Simulation summary

Calculations on zinc blende SiGe (-1% [001] uniaxial strain) with OFR2 yield a CBM effective mass of 0.27 m0.
Calculations on C8H26Al2N4 in P-1 (pressure: 3 GPa) with LDA yield a CBM effective mass of 1.24 m0.
Calculations on β-TeO2 (pressure: 6 GPa) with vdW-DF2 yield a CBM effective mass of 0.59 m0.
Calculations on Bi2O2Se in I4/mmm (shear strain of +0.75% between the [001] and [100] directions) with GGA-PBEsol yield a CBM effective mass of 0.16 m0. Measurements on unstrained Bi2O2Se (I4/mmm) find an electron mass of 0.37 m_e (along c).
Calculations on C4H8N3O4As in P1 (pressure: 2 GPa) with HSE06+D3(BJ) (remark: doubtful) yield a CBM effective mass of 2.20 m0.
With r²SCAN+D3(BJ), we obtain for Al2Se3 in I41md a CBM effective mass of 0.34 m0.
Calculations on I3F in Cmc21 with LDA yield a CBM effective mass of 0.47 m0.
With r²SCAN, we obtain for PtBaO3 in P6322 (remark: doubtful) a CBM effective mass of 1.79 m0.
With MN12-L, we obtain for NbAg3S2Se2 in Cmm2 a CBM effective mass of 0.67 m0.
Calculations on SnMg2Te4 in I-42m with r²SCAN yield a CBM effective mass of 0.53 m0.
With rev-vdW-DF2, we obtain for SnNaBr3 in P1 a CBM effective mass of 0.54 m0.
Calculations on MgNaSb in P4/nmm (-2% [110] uniaxial strain) with GGA-PBEsol yield a CBM effective mass of 0.39 m0.
Calculations on CuAgPb2S2F2 in P-4m2 with GGA-PBEsol yield a CBM effective mass of 0.79 m0.
With GGA-PBEsol, we obtain for t-ZrO2 a CBM effective mass of 0.76 m0.
Calculations on Cs2H2Te in C2/c (+1% isotropic strain within the (010) plane) with GGA-PBEsol yield a CBM effective mass of 0.54 m0.
Calculations on PSF3 in Pmn21 with rev-vdW-DF2 yield a CBM effective mass of 0.63 m0.
With LAK, we obtain for Y4In3BN8 in P3m1 (pressure: 2.5 GPa) a CBM effective mass of 0.15 m0.
Calculations on CSe2 in P42/mnm with optB88-vdW (remark: doubtful) yield a CBM effective mass of 1.17 m0.
Calculations on Cs3TeO4F in I4/mcm with MVS yield a CBM effective mass of 0.69 m0.
With SCAN+rVV10, we obtain for C7H9NO2S in P1 (pressure: 3 GPa) a CBM effective mass of 1.71 m0.
With r²SCAN, we obtain for MnRb3Cl5 in I4/mcm (remark: doubtful) a CBM effective mass of 6.15 m0.
With vdW-DF3-opt1, we obtain for C4H3F2N in Pbca a CBM effective mass of 0.66 m0.
With LDA, we obtain for CdZrSi2O7 in C2 (-3% uniaxial strain along [100]) a CBM effective mass of 0.56 m0.
Calculations on ScO2 in C2/m (+2.4% isotropic strain within the (001) plane) with r²SCAN yield a CBM effective mass of 1.69 m0.
Calculations on SnAsS3 in R-3 with r²SCAN-L yield a CBM effective mass of 0.51 m0.
Calculations on Ga6AsSb5 in C222 with r²SCAN yield a CBM effective mass of 0.02 m0.
With HSE06+D3, we obtain for C6H2B2Cl2Se4 in P-1 (pressure: 2 GPa) a CBM effective mass of 1.11 m0.
With HSE, we obtain for CoNaCs2C6N6 in Fm-3m (+3.6% isotropic strain within the (001) plane) (remark: doubtful: two programs disagree under PBEsol) a CBM effective mass of 5.68 m0.
With WC, we obtain for Zn3Mg2S2Te3 in R3m a CBM effective mass of 0.18 m0.
With r²SCAN+D3(BJ)-ATM, we obtain for C3H6N8 in P-1 (pressure: 3 GPa) a CBM effective mass of 4.43 m0.
With MS2, we obtain for SrLu2HfO6 in R-3 (+2% biaxial strain in the (0001) plane) a CBM effective mass of 0.43 m0.
Calculations on Cs2H2SSe in P-1 (pressure: 1.5 GPa) with HSE yield a CBM effective mass of 0.44 m0.